DFT results

r2SCAN meta-GGA gives rhombohedral Ni<sub>2</sub>SnSb (R-3m) (remark: doubtful: it relaxed to a cell whose proportions differ from the given one's by over 8%) a mean atomic volume of 18 Å³/atom.

r2SCAN+D3(BJ) gives Hf3SSe4Te (P3m1) (-1% uniaxial strain along [11-20]) a minimum optical phonon frequency ω<sub>min</sub> at the Γ point (imaginary modes negative) of 17.31 1/cm.

r2SCAN meta-GGA predicts that Si5C3Ge2 (I-4m2) (-0.8% biaxial strain in the (001) plane) (remark: doubtful) has an E(ε) − E(0) of 0.834 meV per atom.

HSE06 hybrid DFT gives monoclinic Sr<sub>2</sub>SnO<sub>4</sub> (P2<sub>1</sub>/m) a computed direct gap E<sub>g</sub>,dir of 4.166 eV. Experimentally, Sr2SnO4 (Cmce) has an optical gap of 4.6 eV (roughly, at an unstated temperature, by optical absorption).

mTASK gives tetragonal HfSiO<sub>4</sub> (I4<sub>1</sub>/amd) a computed direct gap E<sub>g</sub>,dir of 7.522 eV.

r2SCAN meta-GGA predicts that Sc3SiO (Pm-3m) has a unit cell dimension a of 4.302 Å, a theoretical density of 3.732 g/cm^3, a mean distance to the closest neighbouring atom of 2.329 Å and an average bond length from Si to its 12 closest atoms of 3.042 Å.

r2SCAN meta-GGA predicts that rhombohedral Mg<sub>2</sub>AlBiO<sub>6</sub> (R3) has a minimum optical phonon frequency ω<sub>min</sub> at the Γ point (imaginary modes negative) of 188.4 1/cm, an orientationally averaged electronic relative permittivity ε<sub>r</sub>,∞ of 4.001, a mean long-wavelength refractive index of 2.000 and a signed birefringence (n<sub>ε</sub> − n<sub>ω</sub>) of -0.146.

revTPSS predicts that beta-W has an electronic density of states near the Fermi level (within about 0.4 eV) of 0.431 states/eV per atom.